TaNb2MoAs4 [P1] / DFT-LDA (remark: doubtful: it includes the strain energy of another functional's geometry) / excess enthalpy over a mechanical mixture of Pc NbMoAs2 and Pc TaNbAs2: 1.007 meV per atom
Ti2CAs [P63/mmc] / r²SCAN / unit-cell parameter a: 3.203 Å / cell length c: 11.94 Å
ReMn3Sr4Si4 [I-42m] / GGA-PBEsol / heat of formation: -0.3 eV/atom
chalcopyrite-type zinc silicon diphosphide, Bi dopant on a Si site, 1 of 8 replaced / SevenNet-0 (machine-learned potential) / ΔE_sub: 1.8 eV
Fe3MnSi4 [R3], Mo dopant on a Fe site, 1 of 12 replaced / r²SCAN / D(E) averaged from about 0.4 eV below to about 0.4 eV above E_F: 0.516 states/eV per atom / spin polarisation in the vicinity of the Fermi level: -45.37 % / total spin moment m_s of the cell: 22.11 μB / largest on-site spin moment: 2.508 μB
FeB4 [P63/mmc] / r²SCAN / volume per atom: 7 A^3/atom; vs experimental value: FeB4 (Pnnm): volume = 7.28 Å³/atom (diffraction)
In3Ca2 [Fdd2], Mg dopant on an In site (site 1 of 2), 1 of 18 replaced / GGA-PBEsol / D(E) averaged from about 0.4 eV below to about 0.4 eV above E_F: 0.527 states/eV per atom
BaCu4As2 [R-3m], S substituting for As, 1 in 8 / r²SCAN / unit-cell parameter a: 4.170 Å / cell length c: 24.76 Å / average distance from the dopant site to its 7 nearest neighbors: 2.688 Å / atomic volume change ΔΩ/Ω_0: -0.653 %
Cr3Rh4 [C2/m], (001) surface, 11.6 Å film / HSE / E_vac − E_F: 4.1 eV
Pb2AuI7 [P-1] / PET-OMAD-S (machine-learned potential) / bulk modulus K: 12 GPa
SnZnO2 [Pm], (010) surface, 15.3 Å film / GGA-PBEsol / ionisation energy: 4.3 eV
Au6Rb4Cs2Sb3As [Pm] / GGA-PBEsol / volume per atom: 32 A^3/atom
Au5Hf (100) surface [C2/m], slab thickness = 13.2 Å / PET-OMAD-S (machine-learned potential) / specific surface energy: 1.3 J/m²
In5P3As2 (100) surface [C2], slab thickness = 4.7 Å / SevenNet-l3i5+D3(BJ) (machine-learned potential) / specific surface energy: 0.8 J/m²
PtGa2In6O8 [Fm-3m], Tl dopant on an In site, 1 of 12 replaced / HISS / calculated maximum bandgap in the neighbourhood of the Fermi energy: 1.882 eV / calculated HOMO-LUMO energy gap ΔE_HL: 1.882 eV
YKTe4 [P4/nbm] / WC (remark: doubtful: it includes the strain energy of another functional's geometry) / heat of formation: -0.9 eV/atom
Hf2Pt2S3Se5 [P3m1] / HSE06+D3(BJ) / calculated maximum bandgap in the neighbourhood of the Fermi energy: 0.720 eV / calculated HOMO-LUMO energy gap ΔE_HL: 0.720 eV
Ti2ZrS3Se3 [R3] / rev-vdW-DF2 / heat of formation: -1.4 eV/atom
Mg2EuH6 [P4/mmm], Pb dopant on a Mg site, 1 of 8 replaced / GGA-PBEsol / unit-cell parameter a: 3.663 Å / cell length c: 8.009 Å / average distance from the dopant site to its 5 nearest neighbors: 2.226 Å / atomic volume change ΔΩ/Ω_0: -0.584 %
TiNiGeSi [Pmn21] / vdW-DF-cx / D(E) averaged from about 0.2 eV below to about 0.2 eV above E_F: 0.311 states/eV per atom
MgAc2O4 [I4/mmm], (100) surface, 9.8 Å film / HSE / mean nearest-neighbour (NN) spacing: 2.178 Å / film thickness (nucleus to nucleus): 8.421 Å / shortest interatomic distance: 1.972 Å
FeMg2BaH8 [P-3m1], neutral interstitial O atom, 36-atom cell, chemical potentials of the pure elements / GGA-PBEsol / E_form: -3.6 eV
TaMg2N3, (100)-oriented film, ~10 Å thick ({11-20} of the parent hexagonal lattice), outermost Mg replaced by Zn / HISS / calculated minimum direct band gap: 4.430 eV
LiZrAu4 [F-43m] / rSCAN / D(E) averaged from about 0.4 eV below to about 0.4 eV above E_F: 0.592 states/eV per atom
CuSrGe [P213], Au dopant on a Cu site, 1 of 8 replaced / GGA-PBEsol / ΔE_sub: -0.7 eV
TiNb2Si6 [C222], In substituting for Si (next to 4 Nb, 9 Si and 1 Ti), 1 in 24 / HSE / ΔE_sub: 1.9 eV
AlPd7Ge2 [I4/mmm], Ga dopant on a Ge site, 1 of 6 replaced / PET-OMat-S (machine-learned potential) / ΔE_sub: -0.1 eV
Mo3NbTi2 [C2], Cr dopant on a Mo site (next to 6 Mo, 4 Nb and 4 Ti), 1 of 12 replaced / GGA-PBEsol / D(E) averaged from about 0.4 eV below to about 0.4 eV above E_F: 0.966 states/eV per atom
La4YGa5 [P4/mmm] / r2SCAN+SOC / heat of formation: -0.6 eV/atom
Pd3MgO6 [Cmmm], Ir dopant on a Pd site (6-fold site), 1 of 12 replaced / r²SCAN / unit-cell parameter a: 7.090 Å / unit cell dimension b: 9.887 Å / cell length c: 3.137 Å / average distance from the dopant site to its 6 nearest neighbors: 1.987 Å / atomic volume change ΔΩ/Ω_0: 0.333 %
ZrBi3Na3S8 [R-3m] / HSE (remark: doubtful) / m_e*: 0.39 m_e
GaCuLaCa (110) surface [F-43m], slab thickness = 5.1 Å / HSE / E_vac − E_F: 3.0 eV